Nb4C2PS [P-6m2, hexagonal], biaxially strained by +2.4% in the (0001) plane, cell otherwise fixed by GGA-PBE → DOS within ~0.2 eV of E_F 0.416 states/eV per atom, strain energy per atom 20.31 meV/atom, direction-averaged in-plane stress σ_ip (positive for tension) 9.517 GPa
L12 GaNi3 by GGA-PBEsol → DOS within ~0.2 eV of E_F 0.966 states/eV per atom, average band velocity magnitude at E_F 2.283 10⁵ m/s, spin polarisation near the Fermi level -36.31 %, maximum local spin moment 0.250 μB
NbScSe3 [R-3, rhombohedral], keeping the ScNbTe3 lattice by GGA-PBE (remark: doubtful) → DOS within ~0.2 eV of E_F 0.796 states/eV per atom
FeCuCa2O4 [P4/mmm, tetragonal] by GGA-PBE → DOS within ~0.2 eV of E_F 0.395 states/eV per atom, spin polarisation near the Fermi level -53.46 %, maximum local spin moment 2.616 μB
Ti2AgAl5 [P2] by GGA-PBEsol → DOS within ~0.2 eV of E_F 0.649 states/eV per atom
Sb4As3I3 [Cm, monoclinic], +4.5% uniaxial deformation along [001], cell otherwise fixed by PBE+D3(BJ) → DOS within ~0.2 eV of E_F 0.163 states/eV per atom, strain energy per atom 11.05 meV/atom, uniaxial stress (tension positive) 2.533 GPa
TiHfSe2Te2, two-dimensional crystal, uniaxially strained by +0.5% along a shortest lattice vector by GGA-PBEsol (remark: doubtful) → DOS within ~0.2 eV of E_F 0.284 states/eV per atom
Au2Mn [I4/mmm, tetragonal], biaxially strained by +3% in the (001) plane, cell otherwise fixed by AM05 → DOS within ~0.2 eV of E_F 0.354 states/eV per atom, average band velocity magnitude at E_F 7.512 10⁵ m/s, spin polarisation near the Fermi level -9.84 %, maximum local spin moment 3.840 μB, strain energy per atom 24.29 meV/atom, direction-averaged in-plane stress σ_ip (positive for tension) 7.687 GPa [observed: unstrained Au2Mn (I4/mmm): ordered moment = 3.6 μB (powder, for Mn, 0 K, neutron diffraction)]
WSnS3Se [P3m1, trigonal] by GGA-PBEsol → DOS within ~0.2 eV of E_F 0.258 states/eV per atom
NbTaMo2 [Fm-3m], -2% biaxial strain in the (001) plane by optB86b-vdW → DOS within ~0.2 eV of E_F 0.569 states/eV per atom
WTi [Cmmm, orthorhombic], uniaxial [001] strain of +2.4% by PBEsol+SOC → DOS within ~0.2 eV of E_F 1.444 states/eV per atom, average band velocity magnitude at E_F 3.743 10⁵ m/s
L10 PdCo by WC → DOS within ~0.2 eV of E_F 1.214 states/eV per atom, spin polarisation near the Fermi level -76.30 %, maximum local spin moment 1.906 μB [observed: PdCo (phase not stated): ordered moment = 2 μB (for Co, neutron diffraction)]
HfCo2 [Fd-3m] by GGA-PBEsol → DOS within ~0.2 eV of E_F 1.326 states/eV per atom, spin polarisation near the Fermi level -0.14 %, maximum local spin moment 0.237 μB
TiNiTe4 [P2/m] by GGA-PBEsol → DOS within ~0.2 eV of E_F 0.690 states/eV per atom
Ta2W2Ti [Cm, monoclinic], uniaxial [001] strain of -2.4% by optB88-vdW → DOS within ~0.2 eV of E_F 1.125 states/eV per atom
AlGaSc2 [Cmmm, orthorhombic] by LDA → DOS within ~0.2 eV of E_F 0.576 states/eV per atom, average band velocity magnitude at E_F 3.096 10⁵ m/s
W3Ta2Ti [P2/m, monoclinic] by GGA-PBE → DOS within ~0.2 eV of E_F 0.997 states/eV per atom
Cs3Sr [Pm-3m], on the lattice of Rb3Sr by r²SCAN → DOS within ~0.2 eV of E_F 1.266 states/eV per atom, average band velocity magnitude at E_F 3.083 10⁵ m/s, polycrystalline shear modulus in the Voigt-Reuss-Hill approximation 1.74 GPa, Hill-averaged Young's modulus 4.64 GPa, elastic modulus C11 5.43 GPa, elastic modulus C12 4.27 GPa
GaCuOTe [P3m1, trigonal] by PBE+U → DOS within ~0.2 eV of E_F 0.444 states/eV per atom, average band velocity magnitude at E_F 4.643 10⁵ m/s
Sn2CuAuNi4 [Amm2, orthorhombic], uniaxial [100] strain of +0.5% by WC → DOS within ~0.2 eV of E_F 0.592 states/eV per atom
AgMg [Cmcm, orthorhombic] by GGA-PBEsol → DOS within ~0.2 eV of E_F 0.297 states/eV per atom, average band velocity magnitude at E_F 11.79 10⁵ m/s
PtVS4 [P2/m, monoclinic], keeping the TaPtS4 lattice by LDA → DOS within ~0.2 eV of E_F 0.451 states/eV per atom, spin polarisation near the Fermi level 82.15 %, maximum local spin moment 1.012 μB
In2GaTl2Sb5 [Imm2] by LAK (remark: doubtful) → DOS within ~0.2 eV of E_F 0.020 states/eV per atom
Co2Pt3PdNi2 [Pmm2] by LDA → DOS within ~0.2 eV of E_F 1.502 states/eV per atom, spin polarisation near the Fermi level -64.93 %, maximum local spin moment 1.881 μB
La2Sb [I4/mmm, tetragonal], keeping the Ca2Sb lattice by GGA-PBEsol → DOS within ~0.2 eV of E_F 1.363 states/eV per atom
Al2Cu [P-3m1], +2.4% biaxial strain in the (0001) plane by GGA-PBE → DOS within ~0.2 eV of E_F 0.248 states/eV per atom, direction-averaged in-plane stress σ_ip (positive for tension) 3.801 GPa
Mn5Pt2Pd3 [P2/m], +3.6% biaxial strain in the (010) plane, other dimensions held by GGA-PBE → DOS within ~0.2 eV of E_F 0.406 states/eV per atom, spin polarisation near the Fermi level -31.62 %, maximum local spin moment 4.010 μB, strain energy per atom 35.96 meV/atom, direction-averaged in-plane stress σ_ip (positive for tension) 9.781 GPa
LaSc [P4/mmm] by LDA → DOS within ~0.2 eV of E_F 1.028 states/eV per atom, average band velocity magnitude at E_F 4.098 10⁵ m/s
Ga3Cd5 [Pmmm, orthorhombic] by GGA-PBE → DOS within ~0.2 eV of E_F 0.392 states/eV per atom
WHfN2 [P3m1, trigonal] by WC → DOS within ~0.2 eV of E_F 0.255 states/eV per atom, average band velocity magnitude at E_F 2.206 10⁵ m/s
Si3C2Ge [Imm2], -0.8% uniaxial strain along [100] by LAK → DOS within ~0.2 eV of E_F 0.119 states/eV per atom
alpha-MnTe [P63/mmc, hexagonal] by AM05 (remark: doubtful) → DOS within ~0.2 eV of E_F 0.180 states/eV per atom